Computed values

Q: What does r2SCAN+D3(BJ) give for lanthanum copper oxyselenide (P4/nmm) ((001) plane strained biaxially by -1.6%)?
A: The average volume per atom is 17.5 Å³/atom.
Experimentally, unstrained LaCuOSe (P4/nmm) has a volume of 18.19 Å³/atom (diffraction).

Q: What does PBEsol+SOC give for SnGeS2 (P4/mmm) (remark: doubtful: it includes the strain energy of another functional's geometry)?
A: The enthalpy of formation is -0.30 eV atom⁻¹.

Q: What does PET-MAD-S 1.6+D3(BJ) (machine-learned potential) give for Sn2SSe3 (P3m1)?
A: The enthalpy of formation is -0.47 eV atom⁻¹.

Task: estimate the GGA-PBE result for LiMnO2 (P-1) (-1.5% biaxial strain in the (001) plane).
Answer: electron effective mass 1.90 m_0

Task: estimate the PBEsol+D3(BJ) result for zinc-blende SnC (F-43m) (+1.6% uniaxial strain along [110]).
Answer: computed minimum direct energy gap 0.792 eV

Task: estimate the LDA result for InBAs2 (P-4m2) (+4.5% biaxial strain in the (001) plane).
Answer: lowest optical-branch frequency at the BZ center (negative for an imaginary mode) 82.35 cm^-1

Task: estimate the GGA-PBEsol result for Fe3Co8Pd (P2/m) ((010) plane strained biaxially by -1%).
Answer: average volume per atom 10.9 Å³/atom

Task: estimate the GGA-PBEsol result for La2Au2SnAs (P-6m2) ((0001) plane strained biaxially by -1%).
Answer: electronic DOS in a window of about ±0.2 eV centered on the Fermi energy 0.852 states/eV per atom

Task: estimate the LDA result for MnCoAs4 (P2/m) (+2% biaxial strain in the (001) plane, other dimensions held).
Answer: magnetic moment 0.13 μ_B/atom

Q: What does GGA-PBE give for CoFe (C2/m)?
A: The electronic DOS in a window of about ±0.2 eV centered on the Fermi energy is 0.735 states/eV per atom, the spin polarization near the Fermi level is -59.10 % and the maximum spin magnetic moment on a single atom is 2.697 μB.
When Fe0.5Co0.5 (B2, Pm-3m) is measured, the ordered moment is 3 μB (for Fe, ordered alloy, approximate value, polarised neutron diffraction).

Task: estimate the B3LYP result for O3-type sodium chromium disulfide (R-3m) ((0001) plane strained biaxially by -2%).
Answer: maximum spin magnetic moment on a single atom 3.009 μB
In experiments on unstrained NaCrS2 (R-3m), the ordered moment is 2.48 μB (for Cr, powder neutron diffraction).

Task: estimate the GGA-PBEsol result for Cu4In (P-6m2).
Answer: average volume per atom 13.7 Å³/atom